We ran SevenNet-l3i5 (machine-learned potential) on Cu2Co7Ni [P3m1, #156] (20 GPa) and found that its volume is 10 A^3/atom.
We ran SevenNet-0 (machine-learned potential) on CoPt2Al4 [C2/m] and found that its formation enthalpy is -0.7 eV atom⁻¹.
We ran r²SCAN+rVV10 on CoNi3Cu2 [P-3m1, #164] and found that its magnetic moment per atom is 0.6 μ_B/atom.
We ran HSE06+D3 on Mg2CdI6 [C2/m] (at 8 GPa) and found that its electron effective mass m* is 0.41 m_e.
We ran LDA on CaSbTe3 [R-3, #148] and found that its harmonic mean of the directional hole effective masses is 0.247 m_e.
When zincblende CdS (+3% [110] uniaxial strain) is calculated with LDA, the harmonic mean of the directional hole effective masses is 0.254 m_e, the strain energy per atom is 3.441 meV/atom and the uniaxial normal stress (compression negative) is 1.554 GPa. Measurements on unstrained CdS (P63mc) find a hole mass of 0.8 m_e (300 K).
We ran PBEsol+DMFT on Ni5Cu [P-6m2, #187] ((0001)-plane biaxial strain: +0.75%) and found that its largest screened d-shell local moment in the paramagnetic phase is 0.330 μB, its instantaneous d-shell moment (maximum over sites) is 1.040 μB and its effective mass enhancement is 2.286.
We ran SOGGA on CsMnFeCl6 [P312, #149] (remark: not the ground state; doubtful: the smearing may have much effect on the result) and found that its highest spin magnetic moment among all atomic sites is 4.326 μB.
When CoNiAgCu [Pmm2, #25] is calculated with MACE-MPA-0 (machine-learned potential), the volume is 13 A^3/atom.
When VSnSe3Te [Pm, #6] (with the lattice vectors of VPtSe3Te) is calculated with rev-vdW-DF2, the magnetic moment per atom is 0.2 μ_B/atom.
We ran SevenNet-0 (machine-learned potential) on CsLi2I3 [P-4m2] and found that its shear modulus (VRH average) is 5.73 GPa, its VRH Young's modulus is 14.70 GPa, its C11 is 21.28 GPa, its C12 is 4.49 GPa, its C13 is 8.37 GPa and its C33 is 16.18 GPa.
We ran rSCAN on A15 Fe and found that its magnetic moment per atom is 2.7 μ_B/atom. As measured, Fe (bcc, Im-3m) has a saturation moment per atom of 2.2 μB.
When Ni5Cu2Au2 [Immm] (-1% biaxial strain in the (001) plane) is calculated with PBEsol, the volume is 12 A^3/atom.
We ran HSE06 on Sc3GaO [Pm-3m, #221] and found that its calculated E_gap is 0.0 eV.
When Cd2ZnS2Te [P3m1, #156] (-0.75% [1-100] uniaxial strain) is calculated with Stillinger-Weber (force field), the strain energy per atom is 0.416 meV/atom and the uniaxial normal stress (compression negative) is -0.701 GPa.
We ran HSE06@PBE on BAlN2 [Pca2_1, #29] ((001)-plane biaxial strain: +1.5%) and found that its calculated E_gap is 5.7 eV.